Simulation summary

At the r²SCAN level, rhombohedral Sr<sub>4</sub>N<sub>2</sub>IBr (R-3m) shows a shear modulus of 29 GPa and an elastic modulus (E) of 73 GPa.
At the r²SCAN level, trigonal CdLi<sub>2</sub>O<sub>2</sub> (P-3m1) shows a shear modulus of 56 GPa and an elastic modulus (E) of 143 GPa.
According to r²SCAN+rVV10, orthorhombic PbLiCl<sub>3</sub> (Cmcm) has a shear modulus of 19 GPa and an elastic modulus (E) of 48 GPa.
At the r²SCAN level, orthorhombic GaNiLa (Pnma) shows a shear modulus of 27 GPa and an elastic modulus (E) of 73 GPa.
According to r²SCAN, antiperovskite InNi<sub>3</sub>N has a shear modulus of 72 GPa and an elastic modulus (E) of 194 GPa.
Experimentally, LiH (Fm-3m) has a shear modulus of 35.6 GPa (powder, ultrasonic pulse-echo) and a Young's modulus of 79.3 GPa (polycrystal, 298 K, 7Li isotope, Voigt average of single-crystal constants, ultrasound). According to r²SCAN, rock-salt LiH has a shear modulus of 44 GPa and an elastic modulus (E) of 95 GPa.
At the r²SCAN level, trigonal Ba<sub>2</sub>H<sub>3</sub>I (P-3m1) shows a shear modulus of 17 GPa and an elastic modulus (E) of 42 GPa.
At the r²SCAN level, orthorhombic GaPtY (Pnma) shows a shear modulus of 33.7 GPa and an elastic modulus (E) of 92.7 GPa.
According to r²SCAN, Y4Co (Fdd2) has a shear modulus of 17 GPa and an elastic modulus (E) of 45 GPa.
According to r²SCAN+rVV10, Sr(SCN)2 (C2/c) has a shear modulus of 17 GPa and an elastic modulus (E) of 43 GPa.
According to r²SCAN, hexagonal Ni<sub>13</sub>La<sub>3</sub>B<sub>2</sub> (P6/mmm) has a shear modulus of 68 GPa and an elastic modulus (E) of 178 GPa.
According to r²SCAN, Ta9O21(PO4) (I-4) has a shear modulus of 89 GPa and an elastic modulus (E) of 231 GPa.
At the r²SCAN level, orthorhombic Zr<sub>3</sub>S (Cmcm) shows a shear modulus of 59 GPa and an elastic modulus (E) of 152 GPa.
At the GGA-PBEsol level, NbCoAl (Cmcm) shows a shear modulus of 95 GPa and an elastic modulus (E) of 247 GPa.
At the r²SCAN level, orthorhombic GeSeS (I2<sub>1</sub>2<sub>1</sub>2<sub>1</sub>) shows a shear modulus of 15 GPa and an elastic modulus (E) of 36 GPa.
At the r²SCAN+U level, orthorhombic SrV<sub>2</sub>O<sub>10</sub>P<sub>2</sub> (Fdd2) shows a shear modulus of 67 GPa and an elastic modulus (E) of 168 GPa.
At the r²SCAN level, trigonal Ga<sub>2</sub>VTi<sub>3</sub>N<sub>2</sub> (P3m1) shows a shear modulus of 122 GPa and an elastic modulus (E) of 296 GPa.
At the r²SCAN level, tetragonal CoFe<sub>4</sub> (I4/mmm) shows a shear modulus of 93 GPa and an elastic modulus (E) of 240 GPa.
At the r²SCAN level, trigonal Ca<sub>2</sub>SBr<sub>2</sub> (P-3m1) shows a shear modulus of 10 GPa and an elastic modulus (E) of 25 GPa.
At the GGA-PBEsol level, Sc3PbN2 (P63/mmc, no. 194) shows a shear modulus of 90 GPa and an elastic modulus (E) of 220 GPa.
According to r²SCAN+rVV10, monoclinic AlGa<sub>2</sub>PSe<sub>3</sub> (Cm) has a shear modulus of 32 GPa and an elastic modulus (E) of 80 GPa.
As measured, CaMgC2O6 (R-3) has a shear modulus of 45 GPa (dolomite) and a Young's modulus of 116.6 GPa (dolomite). According to r²SCAN+rVV10, dolomite CaMgC<sub>2</sub>O<sub>6</sub> (R-3) has a shear modulus of 48.9 GPa and an elastic modulus (E) of 127 GPa.
At the r²SCAN+U level, triclinic Fe<sub>4</sub>KSi<sub>3</sub>O<sub>12</sub> (P1) shows a shear modulus of 30 GPa and an elastic modulus (E) of 77 GPa.
According to r²SCAN, monoclinic NbMg<sub>2</sub>N<sub>3</sub> (P2<sub>1</sub>/c) has a shear modulus of 133 GPa and an elastic modulus (E) of 315 GPa.
According to r²SCAN, hexagonal ZnGdGe (P6<sub>3</sub>/mmc) has a shear modulus of 60 GPa and an elastic modulus (E) of 145 GPa.
According to r²SCAN, hexagonal Pt<sub>4</sub>LaB (P6/mmm) has a shear modulus of 70.3 GPa and an elastic modulus (E) of 188 GPa.
According to r²SCAN+rVV10, tetragonal Al<sub>2</sub>BeSiN<sub>4</sub> (I-42m) has a shear modulus of 149 GPa and an elastic modulus (E) of 365 GPa.
According to r²SCAN+rVV10, monoclinic AsSe<sub>2</sub> (P2<sub>1</sub>) has a shear modulus of 11 GPa and an elastic modulus (E) of 28 GPa.
According to r²SCAN+rVV10, tetragonal NbTe<sub>4</sub> (P4/mcc) has a shear modulus of 25 GPa and an elastic modulus (E) of 63 GPa.
According to r²SCAN+rVV10, Sr4SbAsO (I4mm) has a shear modulus of 31 GPa and an elastic modulus (E) of 77 GPa.
According to r²SCAN, CuAu-ordered InGaP2 (P-4m2) has a shear modulus of 43 GPa and an elastic modulus (E) of 110 GPa.
At the r²SCAN level, Ba2ZnO3 (C2/c) shows a shear modulus of 37 GPa and an elastic modulus (E) of 96 GPa.